Calculated properties

- ZnV2O6 (C2), +1.5% biaxial strain in the (100) plane, other dimensions held: optB86b-vdW theoretical band gap 2.5 eV; vs expt.: unstrained ZnV2O6 (C2/m): band gap = 2.09 eV (powder, diffuse reflectance)
- Br3ClI2Rb2 (R3m): SG4 atomic volume 37 Å³/atom
- Li2NaP (R3m): PBEsol effective mass of electrons 0.17 m0
- La3CoSn (Pm-3m): LDA electronic density of states near the Fermi level (within about 0.2 eV) 0.761 states/eV per atom, G_VRH 28.86 GPa, polycrystalline Young's modulus (Hill) 74.14 GPa, elastic modulus C11 87.84 GPa, elastic modulus C12 42.00 GPa, elastic modulus C44 33.68 GPa
- Cd4S6SeZn3 (R3m), (0001)-plane biaxial strain: +1%: HSE06 (remark: without LO-TO splitting) highest-frequency Γ mode without LO–TO splitting 328 cm^-1
- OPYZn (R-3m), shear strain of +6.75% between the [1-100] and [11-20] directions: HISS (remark: without LO-TO splitting) highest-frequency Γ mode without LO–TO splitting 490 cm^-1
- PdGe (P213), on the lattice of NiGe: MS-PBEl (remark: doubtful: the average over energy may be far from the value at the Fermi level itself, and can even change the other way) electronic density of states near the Fermi level (within about 0.2 eV) 0.247 states/eV per atom
- Ag3Bi2K3 (R-3m): SevenNet-0 (machine-learned potential) E_form -0.3 eV atom⁻¹